SevenNet-l3i5 (machine-learned potential) predicts that wurtzite BP in No. 186 has a volume of 11.8 Å³ per atom. Experiment gives BP (F-43m) a volume of 11.77 Å³/atom (diffraction). GGA-PBEsol predicts that ordered In₀.₅Al₀.₅N in No. 166 (biaxial ε∥ = +1%, (0001) plane) has a volume of 10.6 Å³ per atom. PET-OMAD-S (machine-learned potential) gives ZrSnS₄ in No. 82 a volume of 28.3 Å³ per atom. r²SCAN predicts that Hf₂TiC₃ in No. 164 has a volume of 11.7 Å³ per atom. PET-OMat-S (machine-learned potential) gives cubic perovskite LiBaF₃ (at a pressure of 6 GPa) a volume of 12.3 Å³ per atom. PET-OMat-S+D3(BJ) (machine-learned potential) gives antifluorite Li₂Se (at a pressure of 4 GPa) a volume of 15.3 Å³ per atom. As measured, Li2Se (Fm-3m) at ambient pressure has a volume of 18.05 Å³/atom (diffraction). PET-OMat-S (machine-learned potential) gives CoGa₃ in No. 123 a volume of 15.4 Å³ per atom. In the lab, CoGa3 (P42/mnm) shows a volume of 15.33 Å³/atom (diffraction). DFT-LDA predicts that Mg₄TlAg₃ in No. 229 has a volume of 18.1 Å³ per atom.